Simulation summary

LDA run on Fe2CoNi (space group P4/mmm, tetragonal), +1% uniaxial strain along [001], other dimensions held finished: nearest-neighbor distance averaged over all atoms = 2.405 angstrom, minimum first-shell distance around Fe = 2.403 angstrom, longest Fe–X distance (X = first-shell neighbor) = 2.849 angstrom
HSE06@PBE run on body-centered tetragonal ZnO finished: calculated minimum vertical band gap = 2.499 eV; vs expt.: ZnO (P63mc): band gap = 3.2 eV (bulk)
GGA-PBE run on 3R-CaSi2 (space group R-3m, rhombohedral), +2.4% biaxial strain in the (0001) plane, other dimensions held (remark: without LO-TO splitting) finished: ω_max(Γ) = 379 cm-1; vs expt.: unstrained CaSi2 (layered Zintl phase, R-3m): highest zone-centre phonon = 415 cm⁻¹ (powder, Raman spectroscopy)
r²SCAN run on MgGaAlSe4 (space group I-4, tetragonal) finished: direction-averaged hole mass m_h (harmonic mean) = 0.659 m_0